Computed values

| Formula | Space group | Case | Functional | Remark | Result | experiment |
|---|---|---|---|---|---|---|
| KV₃O₈ | #11 | - | HSE06 | - | computed maximum gap around the Fermi energy 3.494 eV; computed highest occupied to lowest unoccupied eigenvalue gap 3.494 eV | band gap = 1.91 eV (powder, diffuse reflectance) |
| ordered Hf₀.₇₅Zr₀.₂₅S₀.₇₅Se₁.₂₅ | #1 | Br_Se defect (site 1 of 5), site fraction 1/10 | PBEsol | - | computed maximum gap around the Fermi energy 0.394 eV; computed highest occupied to lowest unoccupied eigenvalue gap 0.000 eV | - |
| Mg2Zn4S5Te | P3 | In substituting for Mg (4-fold site), 1 in 6 | PBEsol | - | computed maximum gap around the Fermi energy 1.488 eV; computed highest occupied to lowest unoccupied eigenvalue gap 0.000 eV | - |
| B3 MgTe | - | - | GW (G₀W₀@r²SCAN) | - | computed maximum gap around the Fermi energy 3.848 eV; computed highest occupied to lowest unoccupied eigenvalue gap 3.848 eV | band gap = 3.67 eV (2 K) |
| hexagonal LaBr₃ | - | - | PBE0 | - | computed maximum gap around the Fermi energy 5.359 eV; computed highest occupied to lowest unoccupied eigenvalue gap 5.359 eV | band gap = 5.9 eV |
| CaCo₂P₂ | #154 | - | PBE0 | - | computed maximum gap around the Fermi energy 1.363 eV; computed highest occupied to lowest unoccupied eigenvalue gap 1.363 eV | - |
| ordered In₀.₄Ga₀.₄Al₀.₂N | #8 | neutral Oᵢ defect, calculated in a cell of 30 atoms | DSH | - | computed maximum gap around the Fermi energy 2.388 eV; computed highest occupied to lowest unoccupied eigenvalue gap 2.388 eV | - |
| Ge6SSe3Te2 | P3m1 | - | GW (G₀W₀@PBE) | - | computed maximum gap around the Fermi energy 0.503 eV; computed highest occupied to lowest unoccupied eigenvalue gap 0.503 eV | - |
| B₅N₄P | #119 | - | HSE06 | - | computed maximum gap around the Fermi energy 1.396 eV; computed highest occupied to lowest unoccupied eigenvalue gap 1.396 eV | - |
| CuSiO₃ | #51 | - | PBEsol | not the ground state; doubtful | computed maximum gap around the Fermi energy 1.565 eV | CuSiO3 (dehydrated dioptase, R-3): band gap = 3.52 eV (powder, 300 K, UV-VIS reflectance) |
| Sr₂GeO₄ | #40 | F_O defect (site 1 of 3), site fraction 1/24 | LDA | - | computed maximum gap around the Fermi energy 1.679 eV; computed highest occupied to lowest unoccupied eigenvalue gap 0.402 eV | - |
| CsYMnBr6 | P312 | - | HSE06 | - | computed maximum gap around the Fermi energy 4.773 eV; computed highest occupied to lowest unoccupied eigenvalue gap 4.773 eV; largest on-site spin moment 4.669 Bohr magnetons | - |